1. S5Sn4Te3, isolated sheet: PBEsol (remark: doubtful: the k-mesh, or the interpolation on it, may be too coarse) work function Φ 5.15 eV
2. As3Ga6N2P in P31m, trigonal: PBE average volume per atom 18.7 Å³ per atom
3. Al8As5P3 in R3m, rhombohedral, neutral aluminum vacancy defect (Vac_Al) (site 8 of 8), supercell of 48 atoms: HSEsol (remark: doubtful: a missing or small moment may come from starting with too little spin, or none) computed largest energy gap near the Fermi level 0.659 eV, computed energy separation between the highest filled and lowest empty states 0.000 eV, net spin magnetisation per cell 0.000 μB, maximum local spin moment 0.005 μB
4. N2TaW in P-6m2, hexagonal: r2SCAN a-axis lattice constant 2.902 Å, c lattice constant 5.772 Å
5. Zr3CP in R3c: PBEsol near-Fermi-level density of states (DOS, window half-width ≈ 0.4 eV) 0.612 states/eV per atom
6. SiS2-type beryllium diiodide, boron on the beryllium site (B_Be), 25% B doping: HSE06 computed largest energy gap near the Fermi level 2.467 eV, computed energy separation between the highest filled and lowest empty states 0.000 eV
7. CuMgO2 in Pmn2_1, orthorhombic, (100) surface plane, d_slab = 6.6 Å: PBEsol surface energy γ 0.94 J m-2
8. PdNiSi2 in Pmn21, (100) surface, 11.9 Å film: SevenNet-l3i5 (machine-learned potential) surface energy γ 1.44 J m-2
9. BC2Sc2 in I4/mmm, tetragonal, neutral scandium vacancy defect (Vac_Sc), 25-atom host supercell, chemical potentials taken from the elemental phases: PET-OMat-S (machine-learned potential) formation energy E_f 4.40 eV
10. CdHg3Te4 in Pm-3m, cubic: PET-OMat-S (machine-learned potential) average volume per atom 29.0 Å³ per atom
11. nickel(II) chromate (NiCrO4) in C2/m, monoclinic: LDA average volume per atom 9.5 Å³ per atom [experiment: NiCrO4 (Cmcm): volume 11.57 Å³/atom (diffraction)]
12. tetragonal FeZr2, (101) surface plane, d_slab = 6.3 Å: BLYP near-Fermi-level density of states (DOS, window half-width ≈ 0.2 eV) 1.360 states/eV per atom
13. zinc-blende GeSi: PET-OMat-S (machine-learned potential) mixing energy relative to Ge and Si in the Fd-3m structure 25.61 meV per atom
14. B4ThW in Cmmm, orthorhombic, tantalum on the tungsten site (Ta_W), 1 out of 4: r²SCAN+rVV10 (remark: doubtful: it includes the strain energy of another functional's geometry) ΔE_sub -0.81 eV
15. SSeW in P-3m1, trigonal, isolated sheet, 1L: PBE (remark: doubtful) E_vac − E_CBM 3.98 eV
16. KO3RbSn2 in R-3m, rhombohedral: MACE-MPA-0 (machine-learned potential) elastic constant C44 6.38 GPa, maximum phonon frequency at Γ (simulation cell) 579.8 cm^-1, νH 0.229, vL (polycrystal) 3.224 km s⁻¹, polycrystalline transverse sound velocity 1.912 km s⁻¹, θD from elastic constants 219.1 K
17. lead zirconate titanate 50/50 (Pb2ZrTiO6) in I4mm, tetragonal, fluorine on the oxygen site (F_O) (site 2 of 3), 1 out of 18: HSE06 (remark: doubtful) net spin magnetisation per cell 0.250 μB, maximum local spin moment 0.213 μB
18. Al3Cu2Ni in P2/m, monoclinic, neutral aluminum vacancy defect (Vac_Al) (next to 6 Cu and 2 Ni), supercell of 24 atoms: r2SCAN near-Fermi-level density of states (DOS, window half-width ≈ 0.4 eV) 0.244 states/eV per atom
19. S6Sn2Zr in C2/m, monoclinic: LDA average volume per atom 21.4 Å³ per atom
20. FeHO2 in Pmn2_1, orthorhombic, gallium on the iron site (Ga_Fe), 1 out of 8: PBEsol a-axis lattice constant 2.804 Å, lattice parameter b 4.206 Å, c lattice constant 4.717 Å, ⟨dNN⟩ (dopant site, 6-fold coordination) 1.968 Å
21. AlN3Sc2 in Cmc2_1, orthorhombic, (100) surface plane, d_slab = 16.0 Å: PET-OMat-S (machine-learned potential) surface energy γ 1.38 J m-2
22. As2In5P2Sb in Cm, monoclinic, neutral indium-on-arsenic antisite (In_As) (site 1 of 2), 30-atom host supercell, chemical potentials taken from the elemental phases: PBE (remark: doubtful: it includes the strain energy of another functional's geometry) formation energy E_f 2.41 eV
23. CNbTa in P3m1, trigonal, neutral niobium-on-tantalum antisite (Nb_Ta), 27-atom host supercell, chemical potentials taken from the elemental phases: PBEsol (remark: doubtful: it includes the strain energy of another functional's geometry) formation energy E_f 0.13 eV
24. monoclinic zinc tungsten oxide, (001) surface plane, d_slab = 10.0 Å: PBEsol E_vac − E_CBM 4.41 eV